Simulation summary

Cd5SnS5Te in P3m1 / optB88-vdW / average volume per atom: 24 A^3/atom
tetragonal MgTa2O6 in P4_2/mnm, #136, (001) plane strained biaxially by +1.5% / r2SCAN / average volume per atom: 12 A^3/atom; vs lab value: unstrained MgTa2O6 (P42/mnm): volume = 11.38 Å³/atom (diffraction)
monoclinic InGaTe2S in Cm, #8 / rVV10 / average volume per atom: 30 A^3/atom
tetragonal YNiHgSn2 in I-4m2, #119 / SCAN / average volume per atom: 22 A^3/atom
monoclinic HfFe5 in P2/m, #10 / r2SCAN / average volume per atom: 13 A^3/atom
tetragonal FeCo4Al3 in P4/mmm, #123 / MACE-MPA-0 (machine-learned potential) / average volume per atom: 12 A^3/atom
Ti3MoCu2 in P4/mmm / EAM (force field) (remark: doubtful: it relaxed to a cell whose proportions differ from the given one's by over 8%) / average volume per atom: 15 A^3/atom
monoclinic Zr3Ti6CN2 in C2/m, #12 / r²SCAN+D3(BJ)-ATM+SOC / average volume per atom: 15 A^3/atom
tetragonal MgCrO4 in I4_1/amd, #141 / PBEsol / average volume per atom: 11 A^3/atom; vs lab value: MgCrO4 (Cmcm): volume = 11.78 Å³/atom (diffraction)
BeO in P42/mnm, +1.5% biaxial strain in the (110) plane / r²SCAN+D3(BJ) / average volume per atom: 7 A^3/atom; vs lab value: unstrained BeO (P42/mnm): volume = 6.97 Å³/atom (diffraction)
monoclinic VWCN in Pm, #6 / PBEsol / average volume per atom: 9 A^3/atom
monoclinic Sr2Mg2Au2SiGe3 in C2, #5 / r²SCAN+SOC / average volume per atom: 21 A^3/atom
tetragonal WPtCd in P4/nmm, #129 / PBEsol / average volume per atom: 17 A^3/atom
SrSnN2O8 in C2/m / PBEsol / average volume per atom: 12 A^3/atom
cubic Y2AuPd in Fm-3m, #225 / vdW-DF3-opt2 / average volume per atom: 22 A^3/atom
cubic Ta3Ru in Pm-3n, #223 / vdW-DF-cx / average volume per atom: 17 A^3/atom
tetragonal CHN, at p = 3 GPa / PET-OMAD-S+D3(BJ) (machine-learned potential) / average volume per atom: 10 A^3/atom
tetragonal HfSeH2 in I4mm, #107 / r2SCAN / average volume per atom: 13 A^3/atom
MnNbPt2 in P4/mmm / HSE06 / average volume per atom: 16 A^3/atom
monoclinic CdI3 in C2, #5 / PBEsol / average volume per atom: 43 A^3/atom
cubic Ba2As in Fm-3m, #225 / r²SCAN+D3(BJ) / average volume per atom: 39 A^3/atom; vs lab value: Ba2As (I4/mmm): volume = 38.07 Å³/atom (diffraction)
monoclinic SnSTe in C2/m, #12, (100) plane strained biaxially by -1.6% / rVV10 / average volume per atom: 29 A^3/atom
rhombohedral La3Se2SF3 in R32, #155 / PET-MAD-S 1.6+D3(BJ) (machine-learned potential) / average volume per atom: 21 A^3/atom
orthorhombic Cs2Pd3Se4 in Fmmm, #69 / SevenNet-l3i5 (machine-learned potential) / average volume per atom: 32 A^3/atom
monoclinic Cu4Si2Te5S in Cm, #8 / PBEsol / average volume per atom: 24 A^3/atom
tetragonal LaZn2P2 in I4/mmm, #139 / PBEsol / average volume per atom: 18 A^3/atom
tetragonal ordered Ge0.125Si0.875 in P-4m2, #115, (001) plane strained biaxially by +1.5% / PBEsol / average volume per atom: 21 A^3/atom
InGa3As4 in Pmm2 / LDA / average volume per atom: 23 A^3/atom
ZnTe in P3m1 / Stillinger-Weber (force field) / average volume per atom: 28 A^3/atom; vs lab value: ZnTe (F-43m): volume = 28.22 Å³/atom (diffraction)
rhombohedral Cs2PbSe2O8 in R-3m, #166 / LDA / average volume per atom: 17 A^3/atom
tetragonal ordered Mg0.5Cd0.5S in P-4m2, #115 / r2SCAN / average volume per atom: 24 A^3/atom
orthorhombic LaRhIn2 in Cmcm, #63 / r2SCAN / average volume per atom: 23 A^3/atom; vs lab value: volume = 22.85 Å³/atom (diffraction)